Simulation summary

Within GGA-PBE, PtCo6Ge (space group Pmm2, #25) is found to have an average volume per atom of 11.9 Å^3/atom.
PbNbBF10 (space group P1, #1) was studied in r²SCAN, of the electrons alone, at long wavelengths, where its refraction index equals 1.546 and its Δn equals 0.034.
potassium fluoroboratoberyllate (KBe2(BO3)F2) (space group R32, #155) was studied in GGA-PBEsol, where its theoretical density equals 2.39 g/cm3. When it is measured, the density is 2.4 g/cm³ (single crystal).
Rb3Re3AuAs3 (space group P63/m) was studied in r²SCAN+rVV10, where its magnetization M equals 0.00 μ_B/atom.
Within r²SCAN+U, VYNaO4 (space group P-421m, #113) is found to have an E_f of -2.96 eV per atom.
Within r²SCAN+U+rVV10, sodium hexachloromolybdate(III) (Na3MoCl6) (space group P-31c, #163) (remark: the magnetic order is undecided) is found to have a magnetization M of 0.30 μ_B/atom.
PdCoLiF6 (space group P-31c, #163) was studied in r²SCAN, where its theoretical density equals 4.80 g/cm3, its formation energy with respect to competing phases equals 34 meV/atom and its cohesive energy of the solid equals 3.88 eV per atom.
rhombohedral lanthanum gallium oxide was studied in an optimally tuned hybrid with spin-orbit coupling, where its calculated Eg equals 6.10 eV. In experiments on LaGaO3 (Pnma), the band gap is 4.4 eV.
Within r²SCAN+rVV10 with independent particles and HSE06's gap, at long wavelengths, Cd2Cs3F7 (space group I4/mmm, #139) (gap: HSE06, wavelength: 589, thickness: 500) is found to have a long-wavelength refractive index (IPA) of 1.56 and a zero-frequency birefringence at the independent-particle level of 0.003.
Within r²SCAN, B2 LuZn (space group Pm-3m) is found to have a modulus of rigidity (G) of 45.2 GPa and an elastic modulus of 113 GPa.
potassium lutetium tetrafluoride (KLuF4) (space group Cmcm, #63) was studied in r²SCAN, where its magnetization M equals 0.00 μ_B/atom.
Within BEEF-vdW, SnSr2 (space group Fm-3m, #225) (compare: structure) is found to have a BEEF-vdW formation energy of -0.588 eV per atom, a BEEF-vdW ensemble standard deviation of the formation energy of 0.150 eV per atom, a σ(ΔE) relative to the lower-energy polymorph reported in its trial of 37 meV/atom and an ensemble probability of being more stable than the lower-energy structure reported in its trial of 19 %.
ScCa2CSb (space group P4/mmm, #123) was studied in r²SCAN+rVV10, where its theoretical density equals 3.89 g/cm3, its cohesive energy of the solid equals 4.54 eV per atom and its total DOS at the Fermi energy equals 0.10 per eV per atom.
ZrMn2PbO6 (space group Pmc21, #26) was studied in r²SCAN+rVV10, where its largest atom-resolved magnetic moment equals 3.34 μB, its spontaneous magnetization equals 0.83 T, its abs(P(EF)) equals 100 % and its E(lowest non-FM order) − E(FM) equals 14 meV per magnetic atom.
Within GGA-PBE, Pd6AgGa3 (space group C2/m) (no spin) is found to have a modulus of rigidity (G) of 44 GPa and an elastic modulus of 120 GPa.
Ba4Sb2O (space group I4mm, #107) (start: r²SCAN) was studied in G₀W₀@r²SCAN, where its lowest direct QP gap from one-shot GW starting from r2SCAN equals 1.53 eV and its energy difference between the lowest direct and fundamental quasiparticle gaps (G₀W₀, r²SCAN starting point) equals 0.00 eV.
Within HSE, W3TeSe2S3 (space group P21, #4) is found to have a calculated smallest direct band-gap energy Eg,dir of 1.73 eV.
Within DD-r²SCANH with spin-orbit coupling, potassium metagermanate (K2GeO3) (space group Cmc21, #36) is found to have a difference between the lowest direct and fundamental band gaps (E_dir − Eg) in DD-r2SCANH of 0.11 eV.
magnesium difluoride (MgF2) (space group P42/mmc, #131) was studied in GGA-PBE, where its calculated Eg equals 6.37 eV. When MgF2 (P42/mnm) is measured, the band gap is 12.4 eV (reflectance).
Fe3Ni3Se5S3 (space group Cm, #8) was studied in r²SCAN, where its largest atom-resolved magnetic moment equals 3.49 μB, its abs(P(EF)) equals 67 % and its E(lowest non-FM order) − E(FM) equals -81 meV per magnetic atom.
Within HSEsol, Lu2TlFrSe4 (space group P-6m2, #187) is found to have an E_f of -1.67 eV per atom.
ThTiO4 (space group P2/c) was studied in r²SCAN, where its E_f equals -3.75 eV per atom.
Nb5Pd4P4 (space group I4/m) was studied in GGA-PBE, where its theoretical density equals 8.52 g/cm3, its formation energy with respect to competing phases equals 20 meV/atom, its cohesive energy of the solid equals 5.67 eV per atom and its total DOS at the Fermi energy equals 0.45 per eV per atom.
Within r²SCAN, Ho6RhAu2 (space group P-62m) (remark: 4f moments left out) is found to have a magnetization M of 0.00 μ_B/atom.
Within r²SCAN, Al2LiSiBr11 (space group P1, #1) is found to have an average volume per atom of 37.5 Å^3/atom.
Within r²SCAN, InCdAcO4 (space group Pnma, #62) is found to have an E_f of -2.27 eV per atom.
YLaS2I2 (space group P2/c, #13) was studied in r²SCAN+rVV10, where its average volume per atom equals 36.1 Å^3/atom.
Within HSE, LiBeSO4F (space group Cc, #9) is found to have a calculated smallest direct band-gap energy Eg,dir of 8.96 eV.
TaAcBa2O6 (space group C2/m, #12) was studied in G0W0 with the Bethe-Salpeter equation (from r²SCAN) (remark: estimated for the indirect exciton, with the direct one at 5.10 eV), where its calculated optical band gap (G0W0-BSE) equals 4.84 eV.
W2V2GeC3 (space group P-6m2, #187) (without spin polarization) was studied in r²SCAN, where its average volume per atom equals 11.2 Å^3/atom.
NiNa2Te (space group Cmcm, #63) was studied in GGA-PBE, where its average volume per atom equals 23.8 Å^3/atom.
KNiCoF6 (space group Pmmm) was studied in a learned potential, which relaxed it where DFT didn't, where its V (MLIP-relaxed) equals 13.23 Å^3/atom, its formation energy after relaxation with a machine-learned potential only equals -2.374 eV per atom and its energy above hull after MLIP-only relaxation equals 50 meV/atom.